DFT results

CsCl-type cadmium oxide
functional: DFT (LDA)
remark: doubtful: it includes the strain energy of another functional's geometry
enthalpy of formation: -0.9 eV atom⁻¹
observed: CdO (monteponite, Fm-3m): formation enthalpy = -61.7 kcal/mol (298 K)

monoclinic Cd₆STe₅ (C2/m)
functional: hybrid DFT (HSE06)
remark: doubtful: it includes the strain energy of another functional's geometry
enthalpy of formation: -0.4 eV atom⁻¹

trigonal ZrCaTeO₆ (P312)
functional: DFT (r2SCAN)
remark: doubtful
c-axis κ_lat at 300 K: 3.755 W/mK

trigonal Al₂NP (P3m1), +1.6% biaxial strain parallel to (11-20), zero out-of-plane strain
functional: DFT (r2SCAN)
lowest Γ-point phonon frequency excluding acoustic modes (imaginary reported as negative): 162.1 cm⁻¹

tetragonal Ag₅ScSi (P4/mmm)
functional: DFT (LDA)
density of states within about 0.2 eV of the Fermi energy: 0.496 states/eV per atom

rhombohedral TiMg₂GeSe₆ (R3)
functional: hybrid DFT (HSE06)
enthalpy of formation: -0.9 eV atom⁻¹

monoclinic CaGe₂O₅, uniaxial strain ∥ [010]: -1%
functional: DFT-PBEsol
remark: without LO-TO splitting
highest-frequency Γ mode without LO–TO splitting: 846 cm⁻¹

TaSb2N3 (P4/mmm)
functional: DFT-PBEsol
lowest Γ-point phonon frequency excluding acoustic modes (imaginary reported as negative): -157.1 cm⁻¹

orthorhombic BaSi2 (Pnma), -1.6% biaxial strain in the (010) plane
functional: MACE-MPA-0 (machine-learned potential)
volume: 29 Å3/atom
observed: unstrained BaSi2 (Pnma): volume = 29.03 Å³/atom (diffraction)

tetragonal LaBaS₂F (P4/nmm)
functional: vdW-DF-cx
theoretical band gap: 0.4 eV

orthorhombic Ni₅Hf (Cmmm)
functional: hybrid DFT (HSE06)
remark: without LO-TO splitting
highest-frequency Γ mode without LO–TO splitting: 259 cm⁻¹

trigonal Zn₃HgSe₃Te (P3m1)
functional: DFT-PBEsol
arithmetic mean of the Voigt and Reuss shear moduli: 20.55 GPa
polycrystalline Young's modulus (Hill): 54.85 GPa
C11: 80.69 GPa
C12: 41.58 GPa
C13: 36.15 GPa
C33: 110.0 GPa